Computed values

At the PET-MAD-S 1.6 (machine-learned potential) level, copper gallium diselenide (CuGaSe2) (P4/mmm) (-3% [001] uniaxial strain) shows a volume of 18.0 A^3/atom. Experimentally, unstrained CuGaSe2 (I-42d) has a volume of 21.76 Å³/atom (293 K, diffraction). At the r2SCAN meta-GGA level, Fe8 Ni3 Pt1 (P-3m1) shows a theoretical bandgap energy of 0.00 eV. According to DFT (PBEsol), As4 B1 In3 (Cm) has a volume of 24.0 A^3/atom. At the DFT (PBE) level, Al1 Bi1 O3 (R-3c) shows a ρ of 8.518 g/cm3, an average nearest-neighbour interatomic distance of 2.024 Å, a unit-cell edge length a of 5.415 Å, a cell parameter along the c axis of 13.08 Å and an average distance from the Bi site to its 3 nearest neighbors of 2.391 Å. Experimentally, Al1 Bi1 O3 (perovskite, R3c) has a density of 8.201 g/cm³ (from unit-cell volume). According to r2SCAN meta-GGA, FeB-type TiSi (Pnma) (+3% uniaxial strain along [010], other dimensions held) has a theoretical bandgap energy of 0.00 eV. Experimentally, unstrained TiSi (Pnma) has a band gap of 0 eV (metallic, no gap). According to DFT (PBE), InGaN2 (Cm) (+1.6% uniaxial strain along [100], other dimensions held) (remark: doubtful: the gap is so narrow that the bands may be inverted) has an electron effective mass m* of 0.04 m_0. According to DFT-LDA, InAl2As2Sb (P3m1) has a G_Hill of 31.08 GPa, an E_Hill of 79.56 GPa, an elastic constant C11 of 104.0 GPa, an elastic constant C12 of 38.61 GPa, an elastic constant C13 of 33.91 GPa and an elastic constant C33 of 122.1 GPa. According to r2SCAN meta-GGA, TaVN2 (Imm2) has a volume of 9.8 A^3/atom. At the HSEsol level, Ga2 In1 O6 Y1 (P-3m1) (same cell size and shape as ScInGa2O6) shows a theoretical bandgap energy of 3.97 eV. At the HSE06 hybrid DFT level, a sheet of InGaTe2 shows a valence band maximum below the vacuum level of 5.78 eV. According to CHGNet 0.3.0 (machine-learned potential), a two-dimensional crystal of zirconium nitride chloride (ZrNCl) (remark: without LO-TO splitting) has a highest-frequency Γ mode without LO–TO splitting of 450 cm⁻¹. At the PET-OMat-S (machine-learned potential) level, Co1 Ta1 W1 (P3m1) shows an enthalpy of formation of 0.28 eV per atom.